DFT results

crystal  symmetry  case  theory  remark  electron affinity [eV]  measured
trigonal rubidium hexafluorostannate (10-10)  P-3m1, no. 164  film 10.7 angstroms in thickness  PBEsol  -  2.14  -
tetragonal TiBrCl (100)  P4/nmm, no. 129  film 9.2 angstroms in thickness  HSE06  -  2.46  -
rhombohedral InSbSeTe2  R3m, no. 160  isolated sheet, N = 2 layers  optB86b-vdW  doubtful  5.32  -
alpha-copper indium diselenide (110)  -  film 4.2 angstroms in thickness  PBEsol+D3(BJ)  -  4.16  CuInSe2 (I-42d): electron affinity = 4.58 eV
δ-gallium selenide  P6_3mc, no. 186  isolated sheet, N = 2 layers  LDA  -  3.99  GaSe (phase not stated): electron affinity = 3.35 eV
PbCdSnTe3  P3m1  (11-20) surface, 4.4 Å film  PBEsol  -  4.11  -
high-temperature clinoenstatite (magnesium metasilicate)  C2/c, no. 15  (001) surface, film 9.9 angstroms in thickness  HSE06@PBE  -  2.78  -
GeBi2Te4  R-3m  sheet, 1 layer  LDA  -  4.49  -
Sn5GeS3Se3  -  isolated sheet  PBE  doubtful  3.37  -
HfO2  -  (010) film, about 8 Å thick  HSE06@PBE  -  1.56  -
hexagonal tungsten disulfide  P6_3/mmc, no. 194  isolated sheet, N = 4 layers  HSE06@PBE  -  3.74  WS2 (R3m): electron affinity = 3.62 eV (film, 1 layer, inverse photoemission with UPS)
boron arsenide  -  (110)-oriented film, t ≈ 14 Å, outermost As atoms replaced with N  r2SCAN  -  4.55  -
Ga5NP3As  Imm2  (100) surface, 5.6 Å film  r2SCAN  -  4.92  -
rhombohedral In2PAs (11-20)  R3m, no. 160  film 10.6 angstroms in thickness  rev-vdW-DF2  -  4.40  -
tetragonal K2RbCl3 (110)  I4/mmm, no. 139  film 6.3 angstroms in thickness  PBEsol  -  1.24  -
In3AsSb2  Imm2  (010) surface, 6.8 Å film  PBE+D4  -  4.45  -
monoclinic YSc2InN4 (010)  C2/m, no. 12  film 8.2 angstroms in thickness  PBEsol  -  2.86  -
Na2HgO2  -  (110)-oriented film, t ≈ 7 Å, outermost Hg atoms replaced with Pb  PBE  -  2.98  -
ilmenite-type zinc metastannate (0001)  -  film 9.5 angstroms in thickness  PBE0@PBE  -  4.29  -
rhombohedral Sb2SeTe2  R-3m, no. 166  isolated sheet, N = 3 layers  r2SCAN+D4  doubtful  4.08  -
rhombohedral Si9C (11-20)  R3m, no. 160  film 3.7 angstroms in thickness  PBEsol  -  4.56  -
γ-lithium aluminate (001)  -  film 6.3 angstroms in thickness  HSE06@PBE  -  2.16  -
trigonal Mg2CdZnO4 (11-20)  P3m1, no. 156  film 5.0 angstroms in thickness  PBEsol  -  3.84  -
germanium telluride  -  (11-20)-oriented film, t ≈ 13 Å, outermost Ge atoms replaced with Cd  PBE  -  4.23  -
monoclinic AsP  C2, no. 5  isolated sheet, N = 2 layers  r2SCAN+D3(BJ)  -  4.13  -
gallium arsenide (110)  -  film 10.0 angstroms in thickness  PBEsol+D3(BJ)  -  4.25  electron affinity = 4.07 eV (single crystal, (110) face, photoelectric threshold minus gap)
hexagonal Na2ThF6 (10-10)  P-62m, no. 189  film 5.2 angstroms in thickness  r2SCAN+D4  -  0.96  -
In5P4Sb  R3m  (11-20) surface, 6.4 Å film  vdW-DF-cx  -  4.53  -
InSb3Se4Te2  -  isolated sheet  SCAN  doubtful  4.82  -
wurtzite AlN  P63mc  (10-10) surface, 8.1 Å film  PBEsol  -  3.12  AlN (wurtzite, P63mc): electron affinity = 1.9 eV (298 K)
monoclinic In4TeSeS2  Cm, no. 8  isolated sheet, N = 2 layers  LDA  doubtful  4.68  -
indium phosphide (110)  -  film 10.5 angstroms in thickness  PBE  -  4.13  electron affinity = 4.38 eV (single crystal, (110) face, photoelectric threshold minus gap)